Calculated properties

Q: What does LDA give for rock-salt strontia (space group Fm3̄m)?
A: The volume is 16.4 Å³ per atom.
Experimentally, it has a volume of 17.01 Å³/atom (diffraction).

Task: estimate the r2SCAN result for HfMoSn₂S₈ (space group C2/m).
Answer: volume 23.0 Å³ per atom

Task: estimate the PBEsol result for bilayer nickelate La-326 (under an applied pressure of 8 GPa).
Answer: volume 12.7 Å³ per atom
In the lab, La3Ni2O6 (I4/mmm) at ambient pressure shows a volume of 13.83 Å³/atom (298 K, diffraction).

Q: What does HSEsol+SOC give for Ti₃GaC (space group Pm3̄m) ((001) in-plane biaxial strain of +1.5%)?
A: The volume is 14.1 Å³ per atom.

Task: estimate the r2SCAN result for Co₃Al₂Si (space group P4/mmm) (NM calculation).
Answer: volume 11.0 Å³ per atom

Task: estimate the LDA result for CaNiF₆ (space group R3̄).
Answer: volume 11.6 Å³ per atom

Task: estimate the PET-OMat-S (machine-learned potential) result for PtCo₄Ni₃ (space group Pmm2) ((010) in-plane biaxial strain of +1%).
Answer: volume 11.6 Å³ per atom

Task: estimate the PET-OMat-S (machine-learned potential) result for germanium monoselenide (space group P6₃/mmc) (under an applied pressure of 0.5 GPa).
Answer: volume 23.1 Å³ per atom
Experiment gives GeSe (Pnma) at ambient pressure a volume of 22.91 Å³/atom (diffraction).

Task: estimate the r2SCAN result for Co₇In (space group Fm3̄m).
Answer: volume 12.1 Å³ per atom

Q: What does PBEsol give for SrNbAsO2 (space group P4/mmm)?
A: The volume is 17.1 Å³ per atom.

Q: What does PBEsol give for Ag₆SeO₆ (space group R3̄) ((112̄0) in-plane biaxial strain of +1%)?
A: The volume is 13.5 Å³ per atom.

Task: estimate the r2SCAN+rVV10 result for ordered SnTiS₁.₅Te₂.₅ (space group P3m1).
Answer: volume 26.4 Å³ per atom

Q: What does HSE06 give for Ti₄CoCu₈Al₃ (space group P4/mmm) (under an applied pressure of 16 GPa) (remark: doubtful: the cell isn't fully relaxed)?
A: The volume is 12.4 Å³ per atom.

Q: What does HSE06 give for Zr₂Ru₃NiSi₂Ge (space group Amm2)?
A: The volume is 14.9 Å³ per atom.

Q: What does rev-vdW-DF2 give for NbW₃S₄Se₄ (space group P6̄m2)?
A: The volume is 19.5 Å³ per atom.

Task: estimate the MACE-MPA-0 (machine-learned potential) result for MgCdZn2Te4 (space group I-4m2).
Answer: volume 26.1 Å³ per atom

Task: estimate the r2SCAN result for LaSc3S6 (space group Imm2).
Answer: volume 22.4 Å³ per atom

Q: What does MACE-MPA-0 (machine-learned potential) give for CaMnO₂ (space group P4/mmm) (remark: not the ground state)?
A: The volume is 13.2 Å³ per atom.

Task: estimate the PBEsol result for NaLi₅Se₆ (space group R32).
Answer: volume 19.9 Å³ per atom

Task: estimate the r2SCAN result for U2RuGa8 (space group P4/mmm) (+0.8% uniaxial strain along [001]) (remark: not the ground state; doubtful).
Answer: volume 18.7 Å³ per atom
When unstrained U2RuGa8 (P4/mmm) is measured, the volume is 18.53 Å³/atom (diffraction).

Task: estimate the r2SCAN result for ordered Y₂Si₀.₅Ge₀.₅S (space group Cmmm).
Answer: volume 23.3 Å³ per atom

Q: What does MACE-MPA-0 (machine-learned potential) give for Hf₂Cr₂AlC₃ (space group P6₃/mmc)?
A: The volume is 11.9 Å³ per atom.

Q: What does MACE-MPA-0 (machine-learned potential) give for WCo₅ (space group Cmmm)?
A: The volume is 11.4 Å³ per atom.

Task: estimate the r2SCAN result for SrNiSO₆ (space group P312) ((0001) in-plane biaxial strain of +1%).
Answer: volume 11.6 Å³ per atom